hexagonal CaS (calcium monosulfide) (P6_3/mmc, #194), -0.5% uniaxial strain along [11-20] / DFT (r2SCAN) / energy relative to the unstrained cell: 0.201 meV/atom / uniaxial stress, positive in tension: -0.474 GPa
güggenite (MgCu2O3) / DFT-PBEsol / volume: 10.0 Å³/atom [expt.: volume = 9.94 Å³/atom (diffraction)]